Calculated properties

DFT (r2SCAN) run on CSi4 (space group #12), V(Si)⁰ (site 2 of 4), supercell size: 30 atoms finished: density of states within about 0.4 eV of the Fermi level = 0.092 states/eV per atom
DFT (r2SCAN) run on Ru2FePb (space group Fm-3m), (110) surface, 4.4 Å film (remark: doubtful) finished: surface energy = 1.32 J/m²
DFT-PBE run on Rb2Pb2Sn2O7 (space group #147) finished: mean electron mass = 0.80 electron masses
PET-OMAD-S (machine-learned potential) run on InGaS3 (space group #12) (remark: without LO-TO splitting) finished: top optical phonon = 372 cm⁻¹
PET-MAD-S 1.6+D3(BJ) (machine-learned potential) run on 4H-Ge(10-10) surface, 3.5 Å thick hydrogen-passivated film finished: surface energy relative to the bulk and H2 molecules = 0.442 J/m²
DFT-PBEsol run on In3PAsSb (space group #8) finished: volume = 29.2 Å³ per atom
hybrid DFT (HSE06) run on In2Ga3As3Sb2 (space group Cm), neutral Sb-on-In antisite (next to 1 As and 3 Sb), 30-atom cell (remark: doubtful) finished: net spin moment of the cell = 0.494 μB, largest spin moment on one atom = 0.061 μB
DFT (r2SCAN) run on AgInW2O8 (space group #13) finished: lattice constant a = 10.26 Å, lattice constant b = 5.845 Å, lattice constant c = 5.061 Å, density = 7.860 g/cm³, mean distance to the nearest neighbour = 1.909 Å, β of the conventional cell = 90.99 ° [expt.: a = 10.44, b = 5.87, c = 5.07 Å (crystal structure determination, on the paper's own axes)]
DFT (r2SCAN) run on Cr3B4(100) surface (space group #71), 7.2 Å thin film (remark: doubtful) finished: density of states within about 0.2 eV of the Fermi level = 0.690 states/eV per atom
PBE+D3(BJ) run on HfSn3Se8 (space group #10), two-dimensional (2D) nanosheet, thickness 1 layer finished: mean distance to the nearest neighbour = 2.706 Å, height between the outermost atoms = 3.243 Å, lattice constant a = 3.788 Å, lattice constant b = 13.24 Å
RPBE run on SiGeN2O (space group #4) (remark: doubtful: it includes the strain energy of another functional's geometry) finished: energy of formation = -0.86 eV per atom
PBE+D3(BJ) run on ordered In0.5Ga0.5Se (space group #160) finished: mean electron mass = 0.07 electron masses
DFT (LDA) run on Sn3C2Ge (space group I-4m2), neutral Sn vacancy (2-fold site), 30-atom cell finished: mean outward shift of the defect site's first shell of neighbours = -0.517 Å, largest shift of a host atom = 0.993 Å
DFT (LDA) run on WP (space group P-6m2) finished: density of states within about 0.4 eV of the Fermi level = 0.387 states/eV per atom
DFT (LDA) run on HfSi4C5(100) surface (space group #82), 14.1 Å thin film finished: electron affinity = 5.24 eV
PET-OMat-S (machine-learned potential) run on Bi2Sb2As2Se2Te7, sheet finished: energy of mixing from Bi2Sb4Se2Te7 and Bi2As4Se2Te7 as such sheets = -1.594 meV/atom
DFT-PBE run on ordered Cd0.5Zn0.5SnO3 (space group #146), In(Sn) (site 2 of 2), 1 of 8 replaced finished: lattice constant a = 5.489 Å, lattice constant c = 14.66 Å, mean distance from the doped site to its 6 nearest neighbours = 2.202 Å, change in volume per atom = 0.129 %
DFT-PBEsol run on FePd (space group R-3m), (11-20) surface, 5.3 Å film finished: net moment = 1.65 μB per atom
PET-OMat-S (machine-learned potential) run on MoSi3C4(11-20) surface (space group #156), 7.7 Å thin film finished: surface energy = 2.18 J/m²
HSE06@PBE run on ordered W0.5Mo0.5Se2 (space group #51), two-dimensional (2D) nanosheet, thickness 1 layer finished: electron affinity = 3.28 eV
DFT-PBEsol run on AgCu (space group P3m1), (11-20) surface, 8.2 Å film finished: work function = 4.34 eV
rev-vdW-DF2 run on 2H-WTe2, two-dimensional (2D) nanosheet, thickness of 2 layers finished: electron affinity = 3.84 eV
DFT-PBEsol run on YLuAsBi(11-20) surface (space group #160), 4.2 Å thin film finished: electron affinity = 3.74 eV
hybrid DFT (HSE06) run on MoSTe, P(S) in a sheet, P doping level: 14.3% (remark: doubtful) finished: ionization potential = 4.73 eV
DFT-PBE run on Pb12S10TeSe (space group #12) finished: hole mass (harmonic mean over directions) = 0.141 m_e, energy of mixing from Pb6S5Se and Pb6S5Te in the P2/m structure = 1.045 meV/atom
GFN1-xTB (tight binding) run on Si5C2Ge2Sn (space group R3m), B substituting for C (site 1 of 2), 25% B finished: density of states within about 0.4 eV of the Fermi level = 0.221 states/eV per atom
DFT (r2SCAN) run on ordered Zn0.5Hg0.5S0.5Te0.5 (space group #25), As(Te), 1 of 8 replaced finished: lattice constant a = 4.091 Å, lattice constant b = 4.266 Å, lattice constant c = 6.089 Å, mean distance from the doped site to its 4 nearest neighbours = 2.484 Å, change in volume per atom = -1.721 %
DFT-PBE run on Pt2Si (space group I4/mmm), neutral Si vacancy, 24-atom cell, Si-rich finished: defect formation energy = 2.56 eV
TPSS run on α-Si3N4, C(N) (site 2 of 4), 1 of 16 replaced finished: net spin moment of the cell = 1 μB, largest spin moment on one atom = 0.369 μB
PBE+D3(BJ) run on PdTaNbSe6 (space group #8), two-dimensional (2D) nanosheet, thickness of 2 layers finished: cleavage energy = 0.56 J/m²
optB88-vdW run on ordered WSe1.5S0.5 (space group #8), two-dimensional (2D) nanosheet, thickness 1 layer (remark: doubtful) finished: mean electron mass = 0.48 electron masses
DFT-PBEsol run on GeSi2C2Sn (space group I-4m2), P substituting for Sn, 1 in 5 finished: density of states within about 0.4 eV of the Fermi level = 0.137 states/eV per atom